DFT results

Task: estimate the r²SCAN result for Co6In2CN [Fm-3m].
Answer: volume 11 Å3/atom

Q: What does r²SCAN give for magnesium orthogermanate [P-3m1]?
A: The directional harmonic mean hole mass ⟨1/m_h*⟩⁻¹ is 8.743 mₑ.

Q: What does r²SCAN give for B3 beryllium selenide (+4.5% shear strain between [001] and [110]) (remark: without LO-TO splitting)?
A: The highest Γ-point phonon frequency is 511 cm^-1.
Experimentally, BeSe (F-43m) has a highest zone-centre phonon of 501 cm⁻¹ (film, Raman scattering).

Q: What does r2SCAN+rVV10 give for TaZr2Mn [Immm]?
A: The E_form is 0.2 eV atom⁻¹.

Q: What does r²SCAN give for AgGaSe2O8 [C2/m] (-3% biaxial strain in the (001) plane, other dimensions held) (remark: without LO-TO splitting)?
A: The highest Γ-point phonon frequency is 974 cm^-1.

Q: What does GGA-PBEsol give for Mg2La2Au2Si3Ge [C2] (remark: without LO-TO splitting)?
A: The highest Γ-point phonon frequency is 425 cm^-1.

Task: estimate the GGA-PBEsol result for Cd2MgS2Se [Imm2] (remark: without LO-TO splitting).
Answer: highest Γ-point phonon frequency 336 cm^-1

Task: estimate the SCAN+rVV10 result for HfPtSi [P63mc].
Answer: E_form -1.2 eV atom⁻¹

Q: What does HSE give for BaCu2Ga2 [I4/mmm]?
A: The density of electronic states g(E) within roughly 0.2 eV on either side of the Fermi level is 0.398 states/eV per atom.

Task: estimate the rVV10+SOC result for VHf2S3Se3 [P3m1].
Answer: magnetization M 0.1 Bohr magnetons per atom

Task: estimate the r2SCAN+D3(BJ) result for monoclinic Y2O3 [C2/m].
Answer: mean electronic dielectric constant ε_∞ 4.034 and mean long-wavelength refractive index 2.009
Experimentally, it has a refractive index of 1.97 (B-type, at 589 nm, only one index listed). Experimentally, Y2O3 (Ia-3) has an electronic permittivity of 3.64.

Task: estimate the LDA result for antiperovskite Cr3PtN (remark: not the ground state; doubtful).
Answer: density of electronic states g(E) within roughly 0.2 eV on either side of the Fermi level 1.479 states/eV per atom

Q: What does LDA give for PdNiO2 [R-3m] (-0.5% biaxial strain in the (0001) plane)?
A: The density of electronic states g(E) within roughly 0.2 eV on either side of the Fermi level is 0.602 states/eV per atom, the avg. Fermi velocity v_F is 3.177 10⁵ m/s, the strain-induced change in total energy is 0.655 meV/atom and the average in-plane stress (tensile positive) is -1.741 GPa.

Task: estimate the r²SCAN result for Zr2WAu [Fm-3m].
Answer: volume 19 Å3/atom

Q: What does r2SCAN+SOC give for SnB [R3m]?
A: The volume is 17 Å3/atom.

Q: What does HSE give for rhombohedral Bi [R-3m] (+3% uniaxial strain along [1-100], other dimensions held) (remark: without LO-TO splitting)?
A: The highest Γ-point phonon frequency is 113 cm^-1.
In experiments on unstrained Bi (rhombohedral, R-3m), the highest zone-centre phonon is 100 cm⁻¹ (inelastic neutron scattering).